First-principles data

| compound | space group | functional | bulk modulus B0 [GPa] | measured |
|---|---|---|---|---|
| cubic LaTi₄Sb₁₂ | Im3̄ | r2SCAN | 63 | - |
| rhombohedral Mg₁₁Mn₇Fe₂GaRhGe₈O₄₀ | R3m | r²SCAN+U | 176 | - |
| monoclinic MnSi₂B₂O₈ | P2₁/c | r²SCAN+U | 120 | - |
| rhombohedral MgBe₄CN₂ | R3̄m | r2SCAN | 198 | - |
| tetragonal H₄Si₅C₂O₈ | I4̄ | r²SCAN+rVV10 | 11 | - |
| Cu9Si12CO32F6 | P-1 | r²SCAN+U+rVV10 | 61 | - |
| LaRhAl4Si2 | R-3m | r2SCAN | 93 | - |
| monoclinic CaCuO₂ | C2/m | r²SCAN+U | 117 | CaCuO2 (P4/mmm): bulk modulus 96 GPa |
| KSr2Ti2OsO9 | P4mm | r²SCAN+U | 177 | - |
| triclinic Al₃BO₆ | P1̄ | r2SCAN | 219 | - |
| monoclinic MnAlF₇ | P2₁/c | r²SCAN+U | 24 | - |
| AlWO4 | I41md | r2SCAN | 244 | - |